* YCu₂ [Imma]: DFT (r2SCAN) ΔEf -0.25 eV per atom
* zircon-type TmPO₄: DFT (r2SCAN) effective isotropic shear modulus μ 75.8 GPa, aggregate Young's modulus 197 GPa, Poisson coefficient ν in the isotropic approximation 0.302, single-crystal elastic constant C12 35.4 GPa, single-crystal elastic constant C13 110 GPa, single-crystal elastic constant C33 406 GPa [expt.: Young's modulus = 162 GPa (polycrystal, 98% dense), Poisson's ratio = 0.303 (polycrystal, 98% dense)]
* GaNb4S8 [F-43m]: revPBE net magnetization 0.00 μB/atom
* KTiO(AsO4) [Pna21]: r2SCANh εs 17.0 [expt.: static permittivity = 18]
* filled skutterudite LaRu₄P₁₂: MS2 effective isotropic shear modulus μ 107 GPa, aggregate Young's modulus 268 GPa, Poisson coefficient ν in the isotropic approximation 0.247, single-crystal elastic constant C11 312 GPa, single-crystal elastic constant C12 108 GPa, single-crystal elastic constant C13 108 GPa
* trigonal Mg₃Bi₂: DFT (LDA) effective isotropic shear modulus μ 17.6 GPa, aggregate Young's modulus 46.3 GPa, Poisson coefficient ν in the isotropic approximation 0.319, single-crystal elastic constant C11 68.8 GPa, single-crystal elastic constant C12 36.8 GPa, single-crystal elastic constant C13 23.8 GPa [expt.: shear modulus = 13.4 GPa (resonant ultrasound spectroscopy), Young's modulus = 36 GPa (by resonant ultrasound spectroscopy)]
* RbCaF3 [Pm-3m]: AM05 unit-cell edge length a 4.471 Å [expt.: a = 4.455 Å]
* hexagonal LaBr₃: vdW-DF-cx ΔEf -2.06 eV per atom [expt.: formation enthalpy = -904.3 kJ/mol, or -2.343 eV/atom (298.15 K, quoted from Cordfunke and Konings' critical assessment)]
* tetragonal CsPb₂Br₅ [I4/mcm]: LAK ΔEf -1.39 eV per atom
* LaSbS2Br2 [P21/c]: HSE06+D3 unit-cell edge length a 8.716 Å, cell length b 9.073 Å, c-axis lattice parameter 16.722 Å, angle between the a and c axes 104.64 degrees
* Na₂CdGe₂S₆ [Cc]: OFR2 unit-cell edge length a 7.244 Å, cell length b 12.596 Å, c-axis lattice parameter 11.537 Å, angle between the a and c axes 98.67 degrees
* orthorhombic La₄Ni₃O₁₀ [Cmce]: AM05 net magnetization 0.00 μB/atom
* beta-CdTeO₃: r2SCAN+rVV10, corrected for spin-orbit coupling ΔEf -1.28 eV per atom [expt.: CdTeO3 (amorphous): formation enthalpy = -618 kJ/mol, or -1.28 eV/atom]
* alpha-VIr [Cmmm]: BEEF-vdW ΔEf -0.52 eV per atom
* Tl₃AsSe₃ [R3m]: HSE06+D3 unit-cell edge length a 9.728 Å, c-axis lattice parameter 7.024 Å [expt.: a = 9.87, c = 7.094 Å (single crystal)]
* orthorhombic Al₂W₃O₁₂: PBE+U unit-cell edge length a 12.843 Å, cell length b 9.184 Å, c-axis lattice parameter 9.269 Å